Calculated properties

Ni2Zr5(100) (C2/c), 7.6 Å slab; TM; mean density of states in a window of roughly ±0.2 eV centred on E_F 0.958 states/eV per atom
C3Ti2W2(001) (C2/m), 15.4 Å slab; r²SCAN+SOC; E_vac − E_F 4.07 eV
Al2CuIr (Fm-3m), Zn substituting for Al (ZnAl), sublattice concentration 1/16; r2SCAN; ΔE_sub 0.78 eV
AgInBi (Immm), (001) surface, 5.9 Å film; PBEsol; mean density of states in a window of roughly ±0.2 eV centred on E_F 0.753 states/eV per atom
Sc5RuAl4 (P4/mmm), (110) surface, 9.3 Å film; r2SCAN; mean density of states in a window of roughly ±0.2 eV centred on E_F 0.583 states/eV per atom
B20 AlPt (P213); HSE06; computed band gap 0.00 eV [expt.: band gap = 0 eV (a metal, no gap)]
Co4Sc5Sn (P4/mmm); MACE-MPA-0 (machine-learned potential); E_f -0.40 eV/atom
Bi2La2PSc2 (I4/mmm), neutral P-on-Bi antisite defect (PBi), 35-atom supercell; r2SCAN; mean outward relaxation of the nearest neighbours around the defect -0.118 Å; maximum displacement of a host atom from its unrelaxed position 0.322 Å
AgAlSe2 (Pna21); r2SCAN; electron effective mass 0.16 m₀
Ca5Cu2In (Fmmm), neutral In vacancy, 32-atom cell; vdW-DF2; mean density of states in a window of roughly ±0.4 eV centred on E_F 0.766 states/eV per atom
ClI3In4 (Cmmm), Br substituting for Cl (BrCl), sublattice concentration 1/4; AM05; computed largest eigenvalue gap in the neighborhood of the Fermi level 1.085 eV; computed E_gap (HOMO-LUMO) 1.085 eV
YRh3P (I4mm); PET-OMAD-S (machine-learned potential); E_f -0.95 eV/atom